First-principles data

When the cobalt manganese selenide Co4Mn19Se14 (#115) is calculated with r2SCAN meta-GGA, the bulk modulus is 60 GPa.
We ran r2SCAN meta-GGA on Sr3Be4Si4B4O21 (P21) and found that its bulk modulus is 105 GPa.
When scheelite-type YAsO4 (I41/a) is calculated with r2SCAN meta-GGA, the bulk modulus is 159 GPa. When it is measured, the bulk modulus is 149 GPa (powder, 295 K, synchrotron XRD in a diamond-anvil cell).
When the nickel vanadium oxide Ni11V2O16 (#8) is calculated with r2SCAN+U, the bulk modulus is 186 GPa.
When Dy6TeO12 (#148) is calculated with r2SCAN meta-GGA, the bulk modulus is 160 GPa.
We ran r2SCAN meta-GGA on the molybdenum oxide Mo3O8 (#65) and found that its bulk modulus is 216 GPa.
When kappa-Ga2O3 (Pna21) is calculated with DFT (PBEsol), the bulk modulus is 189 GPa. In experiments on Ga2O3 (β, C2/m), the bulk modulus is 202 GPa.
When the Pd-Au-Al compound PdAuAl2 (#225) is calculated with r2SCAN meta-GGA, the bulk modulus is 160 GPa.
When the gallium aluminum telluride GaAl7Te12 (#6) is calculated with r2SCAN+rVV10, the bulk modulus is 29 GPa.
We ran DFT (PBEsol) on the scandium carbide ScC (#187) and found that its bulk modulus is 158 GPa.
We ran r2SCAN meta-GGA on the magnesium zinc titanium oxide MgZnTi2O6 (#146) and found that its bulk modulus is 186 GPa.
We ran DFT (PBEsol) on the yttrium bismuth sulfide Y5Bi4S (#166) and found that its bulk modulus is 65 GPa.